{"formula": "tetragonal Ba2ZrTiO6", "sg": "P4/mmm", "xc": "DFT (PBE)", "lattice constant a [Å]": 5.814, "lattice constant c [Å]": 4.150, "density [g/cm³]": 6.033, "mean distance to the nearest neighbour [Å]": 2.199, "mean distance from Ba to its 12 nearest neighbours [Å]": 2.917}
{"formula": "monoclinic Ga2Al4As3Sb3", "sg": "Cm", "case": "Se dopant on a Sb site (Se_Sb) (site 1 of 3), doped with 11.1% selenium", "xc": "r2SCAN meta-GGA", "lattice constant a [Å]": 18.11, "lattice constant b [Å]": 4.187, "lattice constant c [Å]": 8.366, "mean distance from the doped site to its 4 nearest neighbours [Å]": 2.575, "change in volume per atom [%]": -0.768}
{"formula": "MnB2", "sg": "P6/mmm", "case": "C substituting for B, 1 in 16", "xc": "DFT (PBEsol)", "lattice constant a [Å]": 2.960, "lattice constant c [Å]": 2.937, "mean distance from the doped site to its 3 nearest neighbours [Å]": 1.632, "change in volume per atom [%]": 0.076}
{"formula": "monoclinic KNbO3", "sg": "Pm", "xc": "DFT (PBEsol)", "lattice constant a [Å]": 3.970, "lattice constant b [Å]": 3.970, "lattice constant c [Å]": 4.060, "experiment": "KNbO3 (Pm): a = 4.046 Å (nanostructure, 298 K, diffraction, on the paper's own axes)"}
{"formula": "NbMoSe2Te2", "sg": "P-6m2", "xc": "PBE+D3(BJ)", "lattice constant a [Å]": 3.484, "lattice constant c [Å]": 12.69}
{"formula": "orthorhombic HfTiN2Cl2", "sg": "Pmm2", "xc": "PBE+D3(BJ)", "lattice constant a [Å]": 3.376, "lattice constant b [Å]": 4.042, "lattice constant c [Å]": 7.864}
{"formula": "defect chalcopyrite ZnGa2Te4", "sg": "I-4", "xc": "DFT (PBE)", "lattice constant a [Å]": 6.057, "lattice constant c [Å]": 12.01, "experiment": "a = 5.937, c = 11.87 Å (defect chalcopyrite, 298 K, structure uncertain)"}
{"formula": "rhombohedral ordered Si0.5Sn0.5", "sg": "R-3m", "case": "Co dopant on a Si site (Co_Si), on 1 of 14 sublattice sites", "xc": "DFT (PBEsol)", "lattice constant a [Å]": 4.234, "lattice constant c [Å]": 20.54, "mean distance from the doped site to its 4 nearest neighbours [Å]": 2.370, "change in volume per atom [%]": -1.062}
{"formula": "hexagonal In2GaN3", "sg": "P63mc", "xc": "DFT (PBEsol)", "lattice constant a [Å]": 3.417, "lattice constant c [Å]": 16.75}
{"formula": "monoclinic Sn3GeSi2N8", "sg": "Pm", "case": "Bi dopant on a Sn site (Bi_Sn) (site 3 of 3), on 1 of 6 sublattice sites", "xc": "DFT (PBEsol)", "lattice constant a [Å]": 7.952, "lattice constant b [Å]": 3.214, "lattice constant c [Å]": 8.058, "mean distance from the doped site to its 4 nearest neighbours [Å]": 2.158, "change in volume per atom [%]": 0.676}
{"formula": "hexagonal Ir11Ni", "sg": "P-6m2", "case": "Cu dopant on an Ir site (Cu_Ir) (site 5 of 6), doped with 2.27% copper", "xc": "DFT (PBE)", "lattice constant a [Å]": 2.738, "lattice constant c [Å]": 26.36, "mean distance from the doped site to its 12 nearest neighbours [Å]": 2.726, "change in volume per atom [%]": -0.309}
{"formula": "cubic MgO2", "sg": "Pa-3", "case": "Cl dopant on an O site (Cl_O), doped with 6.25% chlorine", "xc": "DFT (PBE)", "lattice constant a [Å]": 4.991, "mean distance from the doped site to its nearest neighbour [Å]": 2.165, "change in volume per atom [%]": 6.451}